First-principles data

Experiment gives Fe3O4 (Fd-3m) a shear modulus of 55.5 GPa (ultrasonic interferometry in a multi-anvil press). Experiment gives Fe3O4 (cubic, Fd-3m) a Young's modulus of 230 GPa (293 K, polycrystal average from single-crystal data). At the r²SCAN+U level, orthorhombic Fe3O4 (iron oxide) in Cmcm shows a shear modulus of elasticity of 80 GPa and an E of 211 GPa.
At the DFT (PBEsol) level, tetragonal Hf3Tc2Pd intermetallic in P4/mmm shows a shear modulus of elasticity of 83 GPa and an E of 216 GPa.